DFT-PBE run on KTiS2 (R-3m) finished: formation energy from the elements = -1.36 eV/atom
DFT-r2SCAN run on hexagonal YNi3Ru3P4 (P-6m2, #187) finished: formation energy from the elements = -0.71 eV/atom
DFT-r2SCAN run on orthorhombic Zr9Ni8 (Immm, #71) finished: formation energy from the elements = -0.40 eV/atom
DFT-r2SCAN run on beta-GaO(OH) finished: formation energy from the elements = -1.71 eV/atom [experimental value: GaO(OH) (Pnma): formation enthalpy = -705.1 kJ/mol (powder, from solubility measurements and heat-capacity entropy)]
DFT-r2SCAN run on tetragonal Pd7InPo2 (P4mm, #99) finished: formation energy from the elements = -0.31 eV/atom
HSE06+D3 run on Cs2S (P-3m1) finished: formation energy from the elements = -1.12 eV/atom [experimental value: Cs2S (Pnma): formation enthalpy = -360 kJ/mol, or -1.24 eV/atom (298 K)]
r2SCAN+rVV10 run on monoclinic Li3TcO5 (Pc, #7) finished: formation energy from the elements = -1.89 eV/atom
DFT-r2SCAN run on rhombohedral TaWB6 (R3m, #160) finished: formation energy from the elements = -0.41 eV/atom